First-principles data

formula  space group  expt.  method  result
cobaltous bromide  P3̄m1, No. 164  a = 3.728 Å (CdI2 type)  MS2  a 3.747 angstrom; length of lattice vector c 6.476 angstrom
ytterbium monoarsenide  Fm3̄m, No. 225  a = 5.698 Å (NaCl type)  r²SCAN-L  a 5.797 angstrom
orthorhombic bismuth orthoniobate  -  a = 5.683, b = 11.717, c = 4.985 Å (diffraction, on the paper's own axes)  PBE+D3  a 5.736 angstrom; b-axis length 11.675 angstrom; length of lattice vector c 5.020 angstrom
zircon-type bismuth vanadium tetraoxide  -  a = 7.307, c = 6.466 Å  r2SCAN  a 7.308 angstrom; length of lattice vector c 6.440 angstrom
Rb(H2SeO3)(HSeO3)  P212121  a = 5.919, b = 6.252, c = 17.951 Å (diffraction, on the paper's own axes)  LAK  a 5.907 angstrom; b-axis length 6.279 angstrom; length of lattice vector c 17.751 angstrom
aragonite-type strontium carbonate  -  a = 5.11 Å (oP20, on the paper's own axes)  r²SCAN0  a 5.986 angstrom; b-axis length 5.087 angstrom; length of lattice vector c 8.389 angstrom
Pb4Ga4GeS12  P-421c  a = 12.673, c = 6.128 Å (293 K, diffraction)  r²SCAN0  a 12.756 angstrom; length of lattice vector c 6.218 angstrom
Swarts reagent  Ama2, No. 40  a = 7.26, b = 7.46, c = 4.95 Å (diffraction, on the paper's own axes)  BEEF-vdW  a 7.337 angstrom; b-axis length 7.817 angstrom; length of lattice vector c 5.230 angstrom